Simulation summary

When a gallium vanadate(110) slab (Cmcm) (film 9.2 angstroms in thickness) is calculated with r²SCAN+rVV10, the electron affinity is 3.76 eV.
When the (001) surface of CaTiF6 (Fm-3m) (12.3 Å film) is calculated with r²SCAN, the electron affinity is 4.57 eV.
When the (001) surface of RbO4I (I41/a) (12.9 Å film) is calculated with MVS, the electron affinity is 4.28 eV.
We ran r²SCAN on the (100) surface of CsCuBr3 (I4/mmm) (14.6 Å film) and found that its electron affinity is 5.85 eV.
We ran r²SCAN+rVV10 on the (010) surface of AgNi2GaF8 (Cmmm) (10.1 Å film) and found that its electron affinity is 4.78 eV.
When the (100) surface of In4GaP4Sb (Imm2) (8.4 Å film) is calculated with HSE12s+SOC, the electron affinity is 3.78 eV.
When the (100) surface of SrS3 (P-421m) (6.7 Å film) is calculated with GGA-PBEsol, the electron affinity is 4.03 eV.
We ran WC on the (001) surface of LiCaSb (Pnma) (12.3 Å film) and found that its electron affinity is 1.27 eV.
We ran N12 on a CsRbHOCl(010) slab (Cm) (film 10.8 angstroms in thickness) and found that its electron affinity is 2.00 eV.
When a RbLiSe(100) slab (P4/nmm) (film 20.5 angstroms in thickness) is calculated with vdW-DF-C09, the electron affinity is 1.51 eV.
When a sheet of Sn2O3 (R-3) (1 layer) is calculated with rVV10, the electron affinity is 2.92 eV.
When a Pb₄SnSSe₄(010) slab (C2/m) (film 8.5 angstroms in thickness) is calculated with revTPSS, the electron affinity is 3.41 eV.
We ran HSE on a MgTl₂SiTe₄(100) slab (I-42m) (film 16.7 angstroms in thickness) and found that its electron affinity is 4.56 eV.
In experiments on SnS (orthorhombic (GeS-type, Pnma)), the electron affinity is 3.78 eV ((100) face, photoemission plus optical absorption). When a tin monosulfide(100) slab (P4/nmm) (film 10.4 angstroms in thickness) is calculated with HSE, the electron affinity is 3.70 eV.
We ran LDA on an InSbSe₃(100) slab (Pnma) (film 10.1 angstroms in thickness) and found that its electron affinity is 4.86 eV.
We ran HSE on the (11-20) surface of Sn2Ge3SeTe4 (R3m) (6.5 Å film) (remark: doubtful: the cell's symmetry or starting geometry may have kept it from a lower structure) and found that its electron affinity is 4.12 eV.
When a barium zincate(110) slab (Pna2₁) (film 9.6 angstroms in thickness) is calculated with MS0, the electron affinity is 0.98 eV.
We ran GGA-PBEsol on a (001) slab of CsAgCl₂ (approximately 11 Å thick, with Na on the outermost Ag sites) and found that its electron affinity is 2.18 eV.
We ran HSEsol on a 2D slab of WMoS₄ (Cmm2) (thickness of 3 layers) and found that its electron affinity is 4.11 eV.
When a lonsdaleite silicon(10-11) slab (13.2-Å-thick slab passivated with hydrogen) is calculated with GGA-PBEsol, the electron affinity is 3.89 eV.
When an YAgSe₂(11-20) slab (P-3m1) (film 8.0 angstroms in thickness) is calculated with optB88-vdW, the electron affinity is 3.89 eV.
We ran r²SCAN on the (110) surface of BaSrZnP2 (Cmc21) (8.2 Å film) and found that its electron affinity is 1.38 eV.
We ran r²SCAN on a Cd₃Hg₂SeTe₄(11-20) slab (R3m) (film 4.5 angstroms in thickness) and found that its electron affinity is 3.52 eV.
We ran HSE on a Cd₄HgSeTe₄(100) slab (Imm2) (film 6.8 angstroms in thickness) and found that its electron affinity is 3.70 eV.
When a PbSbO₂I(100) slab (Cmcm) (film 11.5 angstroms in thickness) is calculated with HISS, the electron affinity is 4.42 eV.
We ran r²SCAN on the (100) surface of YInSe3 (P21/m) (13.9 Å film) and found that its electron affinity is 3.80 eV.
When the (110) surface of wolframite-type MgMoO4 (P2/c) (10.9 Å film) is calculated with HISS, the electron affinity is 4.50 eV.
When the (11-20) surface of SrBeAsH (P3m1) (5.9 Å film) is calculated with PBEsol+D3(BJ), the electron affinity is 3.06 eV.
When a 2D slab of SnPS₃ (R-3) (1 monolayer) is calculated with r²SCAN+rVV10, the electron affinity is 4.04 eV.
When a Ba₂Cu₂O₃(100) slab (C2/m) (film 19.4 angstroms in thickness) is calculated with r²SCAN+D4, the electron affinity is 1.35 eV.
We ran r²SCAN+SOC on the (10-10) surface of ThNF (R-3m) (4.6 Å film) and found that its electron affinity is 2.47 eV.
When a 2D slab of thallium oxychloride (Pmmn) (thickness of 3 layers) is calculated with vdW-DF3-opt2, the electron affinity is 6.73 eV.